| Formula | Symmetry | System | Theory | Remark | Highest zone-center phonon frequency [cm-1] | expt. |
|---|---|---|---|---|---|---|
| Hf2Si | I4/mcm | - | PBEsol | without LO-TO splitting | 351 | - |
| tetra-auricupride (AuCu) | - | uniaxial [001] strain of -1.6% | EAM (force field) | without LO-TO splitting | 198 | - |
| Ag2HgGeTe4 | I-4 | - | SG4 | without LO-TO splitting | 209 | - |
| Zn3In2O6 | R3m | biaxially strained by +3% in the (0001) plane | HSE06 | without LO-TO splitting | 623 | - |
| In2Se | P-3m1 | - | HSEsol+SOC | without LO-TO splitting | 127 | - |
| Sc2Ni2Ge | Immm | - | PBEsol | without LO-TO splitting | 279 | - |
| Sr2HfO4 | Pbam | -3% biaxial strain in the (001) plane | PBEsol | without LO-TO splitting | 659 | - |
| HgTe | P42/mnm | biaxially strained by +1% in the (001) plane | Stillinger-Weber (force field) | without LO-TO splitting | 200 | HgTe (zinc blende, F-43m): highest zone-centre phonon = 116 cm⁻¹ (film, 1.5 K, resonant Raman scattering) |
| Ge6S5Te | C2/m | - | SevenNet-0 (machine-learned potential) | doubtful: it relaxed to a cell whose proportions differ from the given one's by over 8%; without LO-TO splitting | 247 | - |
| SrCaGe2Se4 | P2/m | biaxially strained by -1.2% in the (001) plane | PBEsol | without LO-TO splitting | 209 | - |
| PbHgSTe | Pmm2 | cell parameters taken from CdHgSTe | PBEsol | without LO-TO splitting | 295 | - |
| full-Heusler MnRh2Sb | Fm-3m | - | optB86b-vdW | without LO-TO splitting | 199 | - |
| WRu2In | P4/mmm | - | PBEsol | without LO-TO splitting | 193 | - |
| CaMgAsI | R-3m | on the lattice of CaMgSbI | HSE06+D3 | without LO-TO splitting | 293 | - |
| ZrTiCu | I4mm | - | PBEsol | without LO-TO splitting | 262 | - |
| KLiO | Cmce | - | PBEsol | without LO-TO splitting | 673 | - |